Computed values

Within DFT (PBEsol), the tungsten cobalt germanide WCoGe (P6̄2m) is found to have a mass density of 13.29 g/cc, a mean nearest-neighbour (NN) spacing of 2.398 Å, a unit-cell parameter a of 5.993 Å, a cell length c of 3.800 Å and a ⟨dNN⟩ (W site, 15-fold coordination) of 2.835 Å.

the potassium lanthanum zirconium oxide KLaZr₂O₆ (P4/mmm) was studied in r2SCAN meta-GGA, where its mass density equals 5.369 g/cc, its mean nearest-neighbour (NN) spacing equals 2.226 Å, its unit-cell parameter a equals 4.116 Å, its cell length c equals 8.335 Å and its ⟨dNN⟩ (Zr site, 6-fold coordination) equals 2.081 Å.

cubic perovskite CsCdF3 (Pm-3m) was studied in DFT (PBE), where its mass density equals 5.315 g/cc, its mean nearest-neighbour (NN) spacing equals 2.466 Å, its unit-cell parameter a equals 4.554 Å and its ⟨dNN⟩ (Cd site, 6-fold coordination) equals 2.277 Å. Experiment gives it a density of 5.639 g/cm³ (perovskite (cubic), 298 K, X-ray) and a = 4.465 Å (295 K, X-ray diffraction).

the Fe-Co-Mn-Ni compound FeCoMnNi (Pmmm) was studied in DFT (PBEsol), where its mass density equals 9.146 g/cc, its mean nearest-neighbour (NN) spacing equals 2.443 Å, its unit-cell parameter a equals 3.453 Å, its unit cell dimension b equals 3.456 Å, its cell length c equals 3.475 Å and its ⟨dNN⟩ (Mn site, 12-fold coordination) equals 2.448 Å.

the Ru-Ni-Co compound Ru₂NiCo (R3̄m) was studied in DFT (PBEsol), where its mass density equals 11.09 g/cc, its mean nearest-neighbour (NN) spacing equals 2.542 Å, its unit-cell parameter a equals 2.585 Å, its cell length c equals 24.84 Å and its ⟨dNN⟩ (Co site, 12-fold coordination) equals 2.558 Å.

monoclinic ZrO₂ was studied in DFT (PBE), where its mass density equals 5.673 g/cc, its mean nearest-neighbour (NN) spacing equals 2.094 Å, its unit-cell parameter a equals 5.190 Å, its unit cell dimension b equals 5.242 Å, its cell length c equals 5.379 Å and its interaxial angle β in the conventional cell equals 99.68 °. Measurements on it find a density of 5.73 g/cm³ (monoclinic, free from Hf) and a = 5.145, b = 5.208 Å (monoclinic (baddeleyite), on the paper's own axes).

Within DFT (PBEsol), the Mo-Al compound MoAl₂ (I4/mmm) is found to have a mass density of 5.493 g/cc, a mean nearest-neighbour (NN) spacing of 2.671 Å, a unit-cell parameter a of 3.218 Å, a cell length c of 8.750 Å and a ⟨dNN⟩ (Mo site, 14-fold coordination) of 2.871 Å.

Within DFT (PBE), the lead zirconium tin oxide Pb₂ZrSnO₆ (I4mm) is found to have a mass density of 8.211 g/cc, a mean nearest-neighbour (NN) spacing of 2.163 Å, a unit-cell parameter a of 5.888 Å, a cell length c of 8.403 Å and a ⟨dNN⟩ (Sn site, 5-fold coordination) of 2.072 Å.

B₂Te₅ (I4/m) was studied in DFT (PBEsol), where its mass density equals 6.154 g/cc, its mean nearest-neighbour (NN) spacing equals 2.382 Å, its unit-cell parameter a equals 7.647 Å, its cell length c equals 6.088 Å and its ⟨dNN⟩ (B site, 4-fold coordination) equals 2.276 Å.

Within DFT-LDA, AlBAsSb (R3m) is found to have a mass density of 5.175 g/cc, a mean nearest-neighbour (NN) spacing of 2.220 Å, a unit-cell parameter a of 3.255 Å, a cell length c of 24.60 Å and an average distance from the Al site to its first coordination shell of 2.570 Å.

Within DFT (PBE), the sodium niobium sulfide NaNbS₂ (P6₃/mmc) is found to have a mass density of 4.135 g/cc, a mean nearest-neighbour (NN) spacing of 2.589 Å, a unit-cell parameter a of 3.420 Å, a cell length c of 14.27 Å and a ⟨dNN⟩ (S site, 3-fold coordination) of 2.512 Å. Experimentally, it has a = 3.366, c = 14.52 Å (diffraction).

In₄GeO₈ (C2/m) was studied in DFT (PBEsol), where its mass density equals 6.353 g/cc, its mean nearest-neighbour (NN) spacing equals 2.009 Å, its unit-cell parameter a equals 12.89 Å, its unit cell dimension b equals 3.237 Å, its cell length c equals 10.19 Å and its interaxial angle β in the conventional cell equals 125.8 °.

Hf₂P₂S (P3̄m1) was studied in DFT (PBEsol), where its mass density equals 8.495 g/cc, its mean nearest-neighbour (NN) spacing equals 2.571 Å, its unit-cell parameter a equals 3.754 Å, its cell length c equals 7.224 Å and its ⟨dNN⟩ (P site, 4-fold coordination) equals 2.536 Å.

ordered Cd₀.₈Hg₀.₂Te (Imm2) was studied in DFT (PBE), where its mass density equals 5.937 g/cc, its mean nearest-neighbour (NN) spacing equals 2.858 Å, its unit-cell parameter a equals 4.675 Å, its unit cell dimension b equals 23.35 Å, its cell length c equals 6.601 Å and its ⟨dNN⟩ (Hg site, 4-fold coordination) equals 2.875 Å.

Within DFT (PBEsol), Nb₅C₂N₃ (R3̄m) is found to have a mass density of 8.213 g/cc, a mean nearest-neighbour (NN) spacing of 2.188 Å, a unit-cell parameter a of 3.111 Å, a cell length c of 38.39 Å and a ⟨dNN⟩ (Nb site, 6-fold coordination) of 2.206 Å.

the lithium cadmium oxide LiCdO₂ (R3̄m) was studied in DFT (PBEsol), where its mass density equals 5.850 g/cc, its mean nearest-neighbour (NN) spacing equals 2.189 Å, its unit-cell parameter a equals 3.189 Å, its cell length c equals 14.63 Å and its ⟨dNN⟩ (Li site, 6-fold coordination) equals 2.168 Å.